Computed values

orthorhombic K2MnO2 [Immm] by r2SCAN → energy of formation -1.58 eV/atom
tetragonal Tl2MoCl6 [I4/mmm] by r²SCAN+rVV10 → energy of formation -1.27 eV/atom
tetragonal Zr2Hg3Ge2Te2 [I4/mmm] by r2SCAN → energy of formation -0.58 eV/atom
CrB-type NbB, spin polarization neglected by PBE → energy of formation -0.80 eV/atom
hexagonal Cs2AgCrCl6 by r²SCAN+U → energy of formation -1.67 eV/atom
orthorhombic Cs2MgPd2Se4 [Fmmm] by HSEsol → energy of formation -1.02 eV/atom
trigonal VWSe2Cl2 [P3m1] by r²SCAN+rVV10 → energy of formation -1.17 eV/atom
cubic AgAl5S8 [F-43m] by r2SCAN → energy of formation -1.13 eV/atom
tetragonal NaMgPt2Zn4 [P4/mmm] by r2SCAN → energy of formation -0.41 eV/atom
triclinic LiRh(AsO4)F [P-1] by r2SCAN → energy of formation -1.58 eV/atom
monoclinic Li2Fe5O8 [C2/m] by r2SCAN → energy of formation -1.70 eV/atom
Mn2SiO4 [I-42m] by r²SCAN+U → energy of formation -2.50 eV/atom; vs observed: Mn2SiO4 (tephroite, Pnma): formation enthalpy = -1731.5 kJ/mol (298.15 K)
tetragonal NaZnAs [P4/nmm] by r2SCAN → energy of formation -0.54 eV/atom
YMgH6 [P4/mmm] by r2SCAN → energy of formation -0.20 eV/atom
monoclinic HgAuI3 [P21], spin polarization neglected by r²SCAN+rVV10 → energy of formation -0.19 eV/atom
monoclinic FeTaO4 [C2/m] by r²SCAN+U → energy of formation -2.58 eV/atom
monoclinic ordered FeSe0.5S1.5 [Pm] by r2SCAN → energy of formation -0.44 eV/atom
trigonal HgAu2SeS [P31] by r²SCAN+rVV10 → energy of formation -0.10 eV/atom
MnFe3B [Cmcm] by r2SCAN → energy of formation -0.15 eV/atom
tetragonal Ca2ZnN2 [I4/mmm] by r²SCAN+rVV10 → energy of formation -0.91 eV/atom; vs observed: formation enthalpy = -378.9 kJ/mol (powder, high-temperature oxide melt drop solution calorimetry)
monoclinic HgRuBr2F4 [C2/m] by r²SCAN+rVV10 → energy of formation -1.42 eV/atom
cubic Li2Pd [Fm-3m] by r2SCAN → energy of formation -0.07 eV/atom
monoclinic TcOF2 [Cc] by r2SCAN → energy of formation -2.13 eV/atom
orthorhombic Ti3NiB2 [Pmmm] by PBE → energy of formation -0.65 eV/atom